theophrastite (H2NiO2) by r²SCAN → mean electron mass 1.57 m_e
InScZnO4 (R3m, No. 160), (11-20) facet, 5.1 Å film by GGA-PBEsol → mean distance to the nearest neighbour 1.959 Å, distance between the film's outermost nuclei 3.513 Å, shortest distance between two atoms 1.879 Å
Cd3ZnS4 (P3m1, No. 156), V_Cd[0] (site 2 of 3), 32-atom cell, from the pure elements by GGA-PBEsol → defect formation energy 3.80 eV
HfTi2N3 (P2/m, No. 10) by GGA-PBEsol → density of states within about 0.4 eV of the Fermi level 0.406 states/eV per atom
Cd5STe4 (R3m, No. 160), Sb_Te (site 1 of 4), 25% Sb by LDA → lattice constant a 4.372 Å, lattice constant c 55.90 Å, mean distance from the doped site to its 4 nearest neighbours 2.761 Å, change in volume per atom -1.148 %
IrPd2NiGe2 (P21/m, No. 11), (010) facet, 5.7 Å film by r²SCAN → density of states within about 0.2 eV of the Fermi level 0.519 states/eV per atom
CuAu-I ordered InGaAs2, Ge_As, 25% Ge by GGA-PBE → theoretical gap between filled and empty levels 0.000 eV
LaCu2In (Fm-3m) by GGA-PBEsol → lattice constant a 6.775 Å; vs measured: a = 6.856 Å (diffraction)